First-principles data

Rh1 Sb1 Si1 [#166] by r2SCAN+rVV10 => calculated band gap 0.00 eV
Th3N4 [I-43d] by DFT-r2SCAN => calculated band gap 2.16 eV; vs observed: Th3N4 (R-3m): band gap = 1.7 eV
Au1 Ba6 Ge2 Hf2 O18 Sc1 [#139] by DFT-HSE06 => calculated band gap 2.67 eV
V2O5 [Cm] by DFT-HSE06 => calculated band gap 1.69 eV; vs observed: V2O5 (Pmmn): band gap = 2.3 eV
Br32 Cd17 [#166] by DFT-HSE06 => calculated band gap 1.64 eV
Ca6 Li1 Ni3 O12 [#1] by DFT-r2SCAN => calculated band gap 1.09 eV
Bi1 Gd1 O3 [#185] by DFT-HSE06 => calculated band gap 2.88 eV; vs observed: Bi1 Gd1 O3 (fluorite-type cubic, Fm-3m): band gap = 2.25 eV (powder, UV-Vis diffuse reflectance)
B1 Li1 O2 [#122] by DFT-HSE06 => calculated band gap 9.21 eV; vs observed: B1 Li1 O2 (P21/c): optical gap = 7.56 eV (vacuum-UV transmission cutoff)
S8 V4 Zn1 [#216] by DFT-r2SCAN => calculated band gap 0.65 eV
RbSrNbO4 [P212121] by DFT-HSE06 => calculated band gap 5.98 eV
Ge1 Sn4 [#74] by DFT-r2SCAN => calculated band gap 0.00 eV
Nb1 O2 [#139] by r2SCANh => calculated band gap 1.21 eV; vs observed: Nb1 O2 (I41/a): band gap = 0.88 eV